Mo16Co16Ga15 in #217 by DFT (r2SCAN) => volume 14.7 A^3/atom
Pr4Y3Ni3 in #186 by DFT (r2SCAN) => volume 26.3 A^3/atom
CaIr2 in P63/mmc by DFT (r2SCAN) => volume 17.7 A^3/atom
Ag15HgCd8Ge7BSe32 in P1 by HSEsol => volume 25.4 A^3/atom
ZnFe2O4 in #227 by DFT-PBEsol => volume 9.4 A^3/atom; vs observed: volume = 10.74 Å³/atom (diffraction)
OsPt2Sb2As2Te2 in #61 by r²SCAN+rVV10 => volume 21.0 A^3/atom
LaZr4Ru3Sn in #129 by DFT (r2SCAN) => volume 21.5 A^3/atom
Ho2Te5 in #63 by r²SCAN+rVV10 => volume 29.1 A^3/atom
Mg2Zr3N5 in #139 by DFT (r2SCAN) => volume 11.5 A^3/atom
Co8TiSe18 in R-3m by r²SCAN+rVV10 => volume 18.4 A^3/atom
InZrN2 in R-3m, no spin by DFT (r2SCAN) => volume 15.4 A^3/atom
ScSbF8 in #12 by DFT (r2SCAN) => volume 17.3 A^3/atom
CaF2 in #136 by hybrid DFT (HSE06) => volume 16.0 A^3/atom; vs observed: CaF2 (Fm-3m): volume = 13.59 Å³/atom (diffraction)
NbSbO5 in Cc by DFT (r2SCAN) => volume 11.8 A^3/atom
NaCa14Ru(O2)16 in #44 by DFT (r2SCAN) => volume 12.1 A^3/atom
Ga2SbP in #122 by r²SCAN+rVV10 => volume 23.9 A^3/atom
NaSbTe2 in #166 by r²SCAN+rVV10 => volume 31.1 A^3/atom
Tl12Ru12O41 in #119 by DFT (r2SCAN) => volume 12.4 A^3/atom
Ga2TeSe in #186 by r²SCAN+rVV10 => volume 27.5 A^3/atom
AgBiOTe in #129 by hybrid DFT (HSE06) => volume 21.1 A^3/atom
Al9O12(AsO4) in P21 by DFT (r2SCAN) => volume 10.0 A^3/atom
BaSn3 in #194 by r²SCAN+rVV10 => volume 31.5 A^3/atom; vs observed: volume = 30.93 Å³/atom (120 K, diffraction)
NiRe2O6 in #136 by DFT (r2SCAN) => volume 10.3 A^3/atom
W17InAs2 in #107 by DFT (r2SCAN) => volume 16.9 A^3/atom
Cu3SCl in #156, treated as non-magnetic by r²SCAN+rVV10 => volume 23.9 A^3/atom
LuSBr in Pmmn by hybrid DFT (HSE06) => volume 32.5 A^3/atom
Fe15Rh8B6 in #225 by DFT (r2SCAN) => volume 11.5 A^3/atom
Mg10(CN2)9Br2 in P-3m1 by r²SCAN+rVV10 => volume 11.9 A^3/atom
CaHf7S12 in #12 by DFT (r2SCAN) => volume 21.4 A^3/atom
V5TcNi2 in P-4m2 by DFT (r2SCAN) => volume 12.6 A^3/atom
Pb6Zr15N10 in P-3m1 by DFT (r2SCAN) => volume 16.5 A^3/atom
SrCaPrSbO6 in P-1 by DFT (r2SCAN) => volume 14.4 A^3/atom